DFT results

* Be2MnCo (space group Fm-3m), (110) surface, 7.4 Å film: DFT-PBEsol density of states within about 0.2 eV of the Fermi level 0.618 states/eV per atom, spin polarisation near the Fermi level -22.25 %, largest spin moment on one atom 2.774 μB
* inverse Heusler Mn₂RuSi, (110) facet, 4.1 Å thick film: DFT-PBE magnetic moment 2.07 μB/atom
* trigonal AlGa₇P₈ (space group P3m1), neutral aluminum-on-phosphorus antisite defect (site 1 of 8), 48 atoms per supercell, pure elements as reference: MACE-MPA-0 (machine-learned potential) formation energy 1.96 eV
* monoclinic CoGePtSi (space group P2₁), (100) facet, 9.6 Å thick film: DFT-PBEsol density of states within about 0.2 eV of the Fermi level 0.554 states/eV per atom
* BaAl4 (space group I4/mmm), (100) surface, 11.3 Å film: DFT-PBE work function 3.46 eV
* rock-salt NY, (001) facet, 7.4 Å thick film: PW91 (remark: doubtful: it includes the strain energy of another functional's geometry) surface energy 1.01 J/m2
* SrMg2FeH8 (space group P-3m1), (10-10) surface, 3.9 Å film: DFT-PBE (remark: doubtful) ionization potential 3.77 eV
* orthorhombic MoSi₄Ti₂W (space group Pmm2), neutral vacant silicon site (next to 1 Mo, 6 Si, 4 Ti and 1 W), 32 atoms per supercell, pure elements as reference: PET-MAD-S 1.6 (machine-learned potential) formation energy 1.91 eV
* RuNiGeSi (space group P21), (001) surface, 14.1 Å film: DFT-PBEsol work function 4.75 eV
* trigonal MoSe₃TeW (space group P3m1): rVV10 calculated band gap 0.61 eV
* HfZrTiN3 (space group C2): DFT (r2SCAN) density of states within about 0.4 eV of the Fermi level 0.394 states/eV per atom
* monoclinic Mo₅W₂ (space group C2/m): DFT-PBE density of states within about 0.2 eV of the Fermi level 0.581 states/eV per atom, shear modulus (Hill average) 128.5 GPa, Young's modulus (Hill average) 333.1 GPa
* monoclinic NbS₂Se₂Sn (space group Cm): PW91 (remark: doubtful: it includes the strain energy of another functional's geometry) formation energy -0.59 eV/atom
* monoclinic N₂NbTa (space group Pm): DFT-PBE formation energy -1.19 eV/atom
* orthorhombic InN₂Sc (space group Pna2₁), (010) facet, 3.5 Å thick film: RPBE ionization potential 4.13 eV
* tetragonal O₄RuTi (space group P-42₁m), neutral vacant oxygen site (next to 2 Ru and 1 Ti), 24 atoms per supercell, pure elements as reference: SevenNet-0 (machine-learned potential) formation energy 3.03 eV
* orthorhombic O₅Ta₂ (space group Cmmm): DFT-PBEsol volume 13.8 Å³/atom [lab value: O5Ta2 (Pmmm): volume = 12.73 Å³/atom (diffraction)]
* BaO₂Sr, thin film exposing the (11-20) face, ~8 Å slab cut parallel to {110} of the cubic parent structure, with Pb occupying the outermost Ba sites: HSE06@PBE electron affinity 1.21 eV
* CuZn2As2O8 (space group P-1), (001) surface, 18.8 Å film: PBEsol0 electron affinity 4.74 eV
* C15 Al₂Ca (space group Fd-3m), gallium replacing aluminum, 1 of 16 replaced: LAK density of states within about 0.4 eV of the Fermi level 0.462 states/eV per atom
* TiS2 (space group P-3m1), neutral Ti interstitial, 27-atom cell, Ti-rich: r2SCAN+rVV10 (remark: doubtful: it includes the strain energy of another functional's geometry) formation energy -2.75 eV
* bct Sn (space group I4/mmm), (100) facet, 6.0 Å thick film: DFT-PBEsol mean distance to the nearest neighbour 3.113 Å, distance between the film's outermost nuclei 3.445 Å, shortest distance between two atoms 3.113 Å
* trigonal NbS₃TeW (space group P3m1), neutral vacant tellurium site, biaxial ε∥ = +0.8%, (0001) plane in the ordered lattice's basis, cell size 24 atoms: rev-vdW-DF2 mean outward shift of the defect site's first shell of neighbours -0.085 Å, largest shift of a host atom 0.110 Å
* ZrNCl (space group R-3m), sheet, 2 layers: LDA (VWN) calculated smallest direct gap 2.072 eV [lab value: bulk ZrNCl (R-3m): smallest direct gap = 3.4 eV (at an unstated temperature, by optical absorption)]
* Co2Os (space group C2/c): revPBE calculated band gap 0.00 eV
* orthorhombic Ag₂Sr (space group Imma), zirconium replacing strontium, 1 of 8 replaced: DFT (r2SCAN) density of states within about 0.4 eV of the Fermi level 0.540 states/eV per atom
* monoclinic InN₃ScY (space group P2₁/m): DFT-PBE lattice constant a 4.742 Å, lattice constant b 4.749 Å, lattice constant c 7.423 Å
* GaInN₂, thin film exposing the (010) face, ~12 Å thick, indexed on the ordered crystal's axes, outermost In replaced by Y: HSE06@PBE electron affinity 2.13 eV
* cubic CGe₃Si₄ (space group P-43m): WC (remark: doubtful: it includes the strain energy of another functional's geometry) formation energy 0.19 eV/atom
* ZrTiSi2 (space group Pmn21): DFT-PBEsol density of states within about 0.2 eV of the Fermi level 0.295 states/eV per atom
* GeO₂Sn, 2D sheet: DFT (r2SCAN) electron affinity 2.76 eV
* orthorhombic Cl₂HfN₂Ti (space group Pmm2), neutral vacant chlorine site (next to 2 Ti), 24 atoms/cell: DFT-PBEsol (remark: doubtful: the moment doesn't fit the electron count, so bands are partly filled on this k-mesh) net spin moment of the cell 0.778 μB, largest spin moment on one atom 0.168 μB